Computed values

RbAg7Co2O6 in No. 12 by PBE+U -> net magnetization 0.0 μ_B/atom
AlGa2N3 in No. 9, [100] axis strained uniaxially by -1.5% by PBEsol -> electron effective mass m* 0.22 m₀
ScInAl2O6 in P-3m1 by SevenNet-0 (machine-learned potential) -> frequency of the lowest Γ-point optical mode (negative values denote imaginary frequencies) 107.1 1/cm
ordered In0.75Ga0.25N in No. 215 by PET-OMat-S (machine-learned potential) -> atomic volume 15 Å3/atom
ordered Cd0.2Zn0.8S in No. 160, [0001] axis strained uniaxially by +2% by Stillinger-Weber (force field) -> atomic volume 21 Å3/atom
Pb2SnI6 in No. 164 by LDA -> elastic stiffness c13 20.23 GPa, elastic stiffness c33 36.76 GPa, elastic stiffness c44 15.33 GPa, polycrystalline Poisson's ratio ν (Hill average) 0.315
Ag in Im-3m by EAM (force field) -> atomic volume 17 Å3/atom [experimental value: Ag (Fm-3m): volume = 17.05 Å³/atom (293 K, diffraction)]
Sc3AlO6 in No. 8, [010] axis strained uniaxially by -0.8% by PBE -> electron effective mass m* 1.62 m₀
Fe3N in No. 182 by WC -> density of states within about 0.2 eV of the Fermi energy 0.939 states/eV per atom, electron spin polarization in an energy window around EF -31.91 %, largest atomic spin magnetic moment 1.859 μB [experimental value: ordered moment = 2 μB (powder, for Fe, SQUID magnetometry)]
YbMg2SbBi in No. 156, [0001] axis strained uniaxially by -1.5% by SCAN (remark: 4f levels left out) -> calculated minimum direct band gap 1.076 eV
Au2CuSn3 in P-3m1, +1.5% uniaxial strain along [0001] by PBE -> density of states within about 0.4 eV of the Fermi energy 0.346 states/eV per atom
tetragonal GeO2 by PET-MAD-S 1.6 (machine-learned potential) -> atomic volume 9 Å3/atom [experimental value: volume = 9.21 Å³/atom (diffraction)]
In2WO6 in No. 136, (001) in-plane biaxial strain of +2%, no out-of-plane cell relaxation by HSE06+D3(BJ)-ATM -> calculated minimum direct band gap 2.858 eV
Hf2SnS6 in No. 164 by PBE (remark: doubtful: it includes the strain energy of another functional's geometry) -> ΔHf -1.2 eV atom⁻¹
HfZrSe4 in P21/m, -2% uniaxial strain along [100] by GLLB-SC (remark: doubtful) -> harmonic mean of the directional hole effective masses 0.542 m₀
ordered Hf0.5Zr0.5N in No. 187 by PET-OMat-S (machine-learned potential) -> elastic stiffness c44 113.6 GPa, polycrystalline Poisson's ratio ν (Hill average) 0.253, longitudinal acoustic velocity (polycrystalline average) 6.406 km/s, transverse elastic wave velocity in the polycrystal 3.687 km/s, Debye temperature derived from elastic moduli 533.3 K
NiAs-type MoN by PBE -> atomic volume 10 Å3/atom [experimental value: MoN (P63mc): volume = 10.01 Å³/atom (diffraction)]
HfZr2TiO8 in Pm, +1.2% biaxial strain in the (001) plane by PBEsol (remark: doubtful) -> electron effective mass m* 3.03 m₀
cubic K2TeCl6 in Fm-3m, at 2 GPa by LDA -> atomic volume 25 Å3/atom [experimental value: K2TeCl6 (Fm-3m) at ambient pressure: volume = 28.96 Å³/atom (diffraction)]
Mo4S3Se2Te3 in No. 6 by PET-OMAD-S+D3(BJ) (machine-learned potential) (remark: without LO-TO splitting) -> ω_max(Γ) 405 1/cm
BiAl3O6 in Pm by MACE-MPA-0 (machine-learned potential) (remark: without LO-TO splitting) -> ω_max(Γ) 783 1/cm
zincblende InN, under biaxial strain of -4.5% in the (001) plane by HSEsol -> calculated energy band gap 0.3 eV [experimental value: unstrained InN (zincblende, F-43m): band gap = 0.61 eV (direct)]
ScHfCu2 in No. 123, [100] axis strained uniaxially by -0.5% by PBEsol -> frequency of the lowest Γ-point optical mode (negative values denote imaginary frequencies) 108.3 1/cm
Ir3Ga in Pm-3m by rev-vdW-DF2 -> ΔHf 0.0 eV atom⁻¹